{"compound": "Ti2MnIn", "space_group": "P4/mmm, #123", "system": "external pressure of 4 GPa", "method": "MACE-MPA-0 (machine-learned potential)", "remark": "doubtful: it relaxed to a cell whose proportions differ from the given one's by over 8%", "V/N [Å^3/atom]": 15.6}
{"compound": "δ-AuSn", "space_group": "P63/mmc", "method": "r2SCAN-L", "V/N [Å^3/atom]": 23.7, "expt.": "volume 22.35 Å³/atom (diffraction)"}
{"compound": "Ni2In-type CaH2", "space_group": "P63/mmc, #194", "system": "relaxed from Cmcm", "method": "OFR2", "V/N [Å^3/atom]": 10.8, "expt.": "CaH2 (Pnma): volume 12.23 Å³/atom (293 K, diffraction)"}
{"compound": "UAl2", "space_group": "Fd-3m", "system": "+3% uniaxial strain along [001]", "method": "r²SCAN", "V/N [Å^3/atom]": 19.4}
{"compound": "CsRbCd2Bi2", "space_group": "P4mm, #99", "method": "PET-MAD-S 1.6 (machine-learned potential)", "V/N [Å^3/atom]": 37.8}
{"compound": "Pt3O8", "space_group": "R-3, #148", "method": "MACE-MPA-0 (machine-learned potential)", "V/N [Å^3/atom]": 11.1}
{"compound": "Ga3AlBN5", "space_group": "R3m, #160", "method": "HSE", "V/N [Å^3/atom]": 10.1}
{"compound": "C5H4N2O2", "space_group": "P21/m, #11", "method": "r2SCAN+D3(BJ)-ATM", "V/N [Å^3/atom]": 9.6, "expt.": "volume 10.17 Å³/atom (293 K, diffraction)"}
{"compound": "Sn2ZrPbO6", "space_group": "P4mm, #99", "method": "HSE", "V/N [Å^3/atom]": 14.1}
{"compound": "Ti2TaSn", "space_group": "P42/mmc, #131", "system": "ε_biax = -1% in the (001) plane", "method": "SevenNet-l3i5 (machine-learned potential)", "V/N [Å^3/atom]": 18.1}
{"compound": "In4AlAsSb4", "space_group": "R3m, #160", "system": "ε_biax = -1% in the (0001) plane", "method": "PET-OMat-S (machine-learned potential)", "V/N [Å^3/atom]": 33.3}
{"compound": "BaGd2NiO5", "space_group": "Immm, #71", "method": "GGA-PBEsol", "V/N [Å^3/atom]": 13.6, "expt.": "volume 14.07 Å³/atom (diffraction)"}
{"compound": "Sr2Sc2O5", "space_group": "P4/mmm, #123", "system": "ε_biax = -1.5% in the (100) plane", "method": "HSE", "V/N [Å^3/atom]": 14.2}
{"compound": "defect chalcopyrite HgGa2Se4", "space_group": "I-4, #82", "system": "+2% uniaxial strain parallel to [001]", "method": "GGA-PBEsol", "V/N [Å^3/atom]": 25.6}
{"compound": "CaGeTe2", "space_group": "P4/mmm, #123", "method": "r²SCAN", "V/N [Å^3/atom]": 29.9}
{"compound": "Ga4B3N6P", "space_group": "R3m, #160", "method": "GGA-PBEsol", "V/N [Å^3/atom]": 9.9}
{"compound": "Pb7Se3Te4", "space_group": "R-3m, #166", "system": "R-3m-ordered, unlike-pair fraction 29%", "method": "r²SCAN", "V/N [Å^3/atom]": 32.5}
{"compound": "Y6AsP4Bi", "space_group": "C2/m", "system": "+0.8% uniaxial strain along [001]", "method": "MACE-MPA-0 (machine-learned potential)", "V/N [Å^3/atom]": 24.6}
{"compound": "Ti2Tl3", "space_group": "Fdd2, #43", "method": "GGA-PBEsol", "V/N [Å^3/atom]": 20.8}
{"compound": "Mg2Ga", "space_group": "P-62c, #190", "method": "PET-OMat-S (machine-learned potential)", "remark": "doubtful", "V/N [Å^3/atom]": 20.2, "expt.": "volume 20.15 Å³/atom (diffraction)"}
{"compound": "Y2Pt10Cd3Ga", "space_group": "Amm2, #38", "method": "r²SCAN", "V/N [Å^3/atom]": 17.0}
{"compound": "Zr4PSe5", "space_group": "C2/m, #12", "system": "ε_biax = +2.4% in the (001) plane", "method": "PET-OMat-S (machine-learned potential)", "V/N [Å^3/atom]": 24.0}
{"compound": "Cu2HgPbSe2Te2", "space_group": "C2, #5", "system": "-2% uniaxial strain parallel to [001]", "method": "PET-MAD-S 1.6 (machine-learned potential)", "V/N [Å^3/atom]": 28.2}
{"compound": "TaNbPd4", "space_group": "Cmmm", "system": "-1% biaxial strain in the (001) plane", "method": "HSEsol", "V/N [Å^3/atom]": 15.2}
{"compound": "N-Nb2O5", "space_group": "C2/m", "system": "+3% biaxial strain in the (100) plane", "method": "HSE", "V/N [Å^3/atom]": 14.4, "expt.": "unstrained Nb2O5 (C2/c): volume 11.91 Å³/atom (diffraction)"}
{"compound": "BaOsSbO6", "space_group": "P312, #149", "method": "SevenNet-0 (machine-learned potential)", "V/N [Å^3/atom]": 16.2}
{"compound": "WSe2", "space_group": "P-6m2", "system": "+3% biaxial strain in the (0001) plane", "method": "PET-OMat-S+D3(BJ) (machine-learned potential)", "V/N [Å^3/atom]": 21.5, "expt.": "unstrained WSe2 (P63/mmc): volume 20.26 Å³/atom (diffraction)"}
{"compound": "Fe2TlS2", "space_group": "I4/mmm, #139", "method": "r²SCAN", "V/N [Å^3/atom]": 17.4}
{"compound": "C6H11NSe5", "space_group": "P1", "system": "at 6 GPa", "method": "r2SCAN+D3(BJ)-ATM", "V/N [Å^3/atom]": 10.3}
{"compound": "Cu2NiSn", "space_group": "P4/mmm, #123", "method": "r²SCAN", "V/N [Å^3/atom]": 13.4, "expt.": "Cu2NiSn (Fm-3m): volume 13.26 Å³/atom (diffraction)"}
{"compound": "α-UB2C", "method": "r²SCAN", "V/N [Å^3/atom]": 10.7}
{"compound": "AcLaTl2Te3Se", "space_group": "C2/m, #12", "system": "ε_biax = +0.5% in the (001) plane", "method": "GGA-PBEsol", "V/N [Å^3/atom]": 36.2}